Computed values

RhCo6Pt (No. 123) (-4.5% biaxial strain in the (100) plane) was studied in r2SCAN-L, where its magnetic moment equals 1.4 μB/atom.
Mg4LaAl3 (No. 123) was studied in DFT (PBEsol), where its volume equals 24 Å³/atom.
Within vdW-DF-cx, TiCoCu (No. 107) is found to have a density of states within about 0.2 eV of the Fermi level of 0.806 states/eV per atom, a mean Fermi velocity of 2.007 10⁵ m/s, a spin polarisation near the Fermi level of -7.07 % and a largest spin moment on one atom of 0.339 μB.
Within N12, SiSe2 (Ibam) (+1.5% uniaxial strain along [100]) is found to have a theoretical smallest direct gap of 2.284 eV.
Ba4Mg3Al (No. 123) was studied in PET-OMAD-S (machine-learned potential), where its formation energy equals 0.0 eV/atom.
AgGaSe2 (P3m1) was studied in hybrid DFT (HSE06), where its volume equals 22 Å³/atom. In the lab, AgGaSe2 (I-42d) shows a volume of 24.26 Å³/atom (diffraction).
Within QSGW, Ag5S2Cl (C2/m) is found to have a theoretical smallest direct gap of 3.500 eV.
Within BLYP+D3(BJ), In2GaAlN4 (No. 38) (-0.5% uniaxial strain along [100]) is found to have a theoretical smallest direct gap of 0.982 eV.
Within AM05, Ca4H6BrCl (No. 12) (+3% uniaxial strain along [010]) is found to have an electron effective mass of 0.69 m_e.
MoNi7 (No. 187) (+1% biaxial strain in the (0001) plane) was studied in DFT (r2SCAN), where its volume equals 11 Å³/atom.
NbIrGa5 (P4/mmm) (at 10 GPa) was studied in DFT (LDA), where its density of states within about 0.2 eV of the Fermi level equals 0.439 states/eV per atom.
In3Al3S2Te4 (Cm) (on the lattice of In3Ga3S2Te4) was studied in r2SCAN+D3(BJ) (remark: doubtful), where its electron effective mass equals 0.43 m_e.